DFT results

r2SCAN+D3(BJ)-ATM predicts that BiKSe₂ (R3m, no. 160) has a mean high-frequency relative permittivity of 8.124 and a long-wavelength refractive index n_∞ averaged over polarisation directions of 2.850. PBEsol+SOC gives Ni₂PtCoN (P4/mmm, no. 123) (remark: not the ground state) a magnetization M of 0.00 Bohr magnetons per atom. DFT-PBEsol gives Zn₃CaGe (I4mm, no. 107) a formation energy of -0.35 eV per atom. DFT-r2SCAN predicts that WZr₄ (I4/m, no. 87) (at the lattice parameters of Ta₄W) (remark: without LO-TO splitting) has a highest-frequency Γ mode without LO–TO splitting of 238 1/cm. DFT-PBEsol gives Y4AuZn2Al (R-3m) a formation energy of -0.51 eV per atom. DFT-r2SCAN predicts that ordered Ga₀.₄Al₀.₆As (I4̄m2, no. 119) has an average volume per atom of 22.8 Å³/atom. PET-OMat-S (machine-learned potential) gives Cu₃La (R3̄m, no. 166) a lowest q = 0 optical phonon frequency ν_opt (minus sign if imaginary) of 70.42 1/cm. PET-MAD-S 1.6 (machine-learned potential) gives Ba3SrCl8 (Pm-3m) a formation energy of -2.95 eV per atom. PET-OMat-S (machine-learned potential) predicts that AlGaInSb₃ (Pmm2, no. 25) has an average volume per atom of 32.2 Å³/atom. DFT-r2SCAN predicts that Ga (gallium) (R3̄m, no. 166) (P = 2 GPa) has an average volume per atom of 20.9 Å³/atom. In the lab, Ga (Cmcm) at ambient pressure shows a volume of 18.68 Å³/atom (257 K, diffraction). DFT-PBEsol gives VFeRhPt (Pmmm) (+0.5% uniaxial strain along [001]) (remark: doubtful) an average volume per atom of 13.2 Å³/atom. DFT-r2SCAN gives Sn₄Ag₂Pd (R3̄m, no. 166) a formation energy of -0.06 eV per atom.